Computed values

We ran r2SCAN0 on Ca2ZnO3 [Immm] and found that its calculated bandgap energy is 3.71 eV.

Experimentally, PbO (P4/nmm) has a band gap of 1.9 eV (tetragonal alpha-PbO, optical measurement). When alpha-lead monoxide is calculated with r2SCAN+rVV10, the calculated bandgap energy is 1.49 eV.

When CoIr3Sb4Te4 [No. 146] is calculated with GLLB-SC, the calculated bandgap energy is 0.79 eV.

We ran HSE06 on LiHgBiF6 [P3] and found that its calculated bandgap energy is 4.74 eV.

When MgAuSn [No. 216] (fixed MgCuSn cell) is calculated with LDA (VWN), the calculated bandgap energy is 0.00 eV.

We ran HSE06 on Pb3HgSe4 [P4/mmm] and found that its calculated bandgap energy is 0.00 eV.

When Zn7Se5Te2 [No. 160] is calculated with PBEsol, the calculated bandgap energy is 0.47 eV.

When Lu2BiSbO8 [No. 5] is calculated with revPBE0+SOC, the calculated bandgap energy is 3.59 eV.

We ran PBE0 on Ge3Si11 [No. 160] and found that its calculated bandgap energy is 1.73 eV.

We ran HSE06 on LaBiAl2O6 [No. 44] ([100] axis strained by +3%, remaining dimensions unchanged) and found that its calculated bandgap energy is 4.83 eV.

When Cd3MgS2Te2 [No. 160] is calculated with M08-SO, the calculated bandgap energy is 2.42 eV.

When BeMg3Se4 [No. 160] is calculated with HSE06, the calculated bandgap energy is 3.58 eV.

We ran HISS on Ta2WGe6 [C222] and found that its calculated bandgap energy is 0.00 eV.

In the lab, unstrained BN (zincblende, F-43m) shows a band gap of 6.4 eV (300 K, indirect). We ran SCAN on zinc-blende boron nitride (+1.2% [111] uniaxial strain) and found that its calculated bandgap energy is 4.92 eV.

When HfAu4Si [No. 65] (fixed HfAu4Ga cell) is calculated with HSE06, the calculated bandgap energy is 0.00 eV.

When TaCo2Ga [I4/mmm] is calculated with HSE06, the calculated bandgap energy is 0.00 eV.

We ran B3PW91 on LiMgTlF4 [No. 107] and found that its calculated bandgap energy is 5.25 eV.

We ran MGGAC on PbTiF6 [Fm-3m] (-3% uniaxial strain along [001]) and found that its calculated bandgap energy is 3.91 eV.

When Cd3Zn3S2Te4 [No. 156] is calculated with AM05 (remark: doubtful: the gap is so narrow that the bands may be crossed or inverted), the calculated bandgap energy is 0.03 eV.

When CdZnS2 [P3m1] is calculated with r2SCAN, the calculated bandgap energy is 1.87 eV.

When Al7P4Sb3 [No. 160] is calculated with PBEsol (remark: doubtful: the gap is so narrow that the bands may be crossed or inverted), the calculated bandgap energy is 0.14 eV.

We ran WC+SOC on Ag3Cu [P4/mmm] and found that its calculated bandgap energy is 0.00 eV.

When KCdSbCl6 [P312] (-3% biaxial strain in the (0001) plane, other dimensions held) is calculated with HISS+SOC, the calculated bandgap energy is 4.33 eV.

We ran HISS on Ta2WVS8 [No. 25] and found that its calculated bandgap energy is 0.00 eV.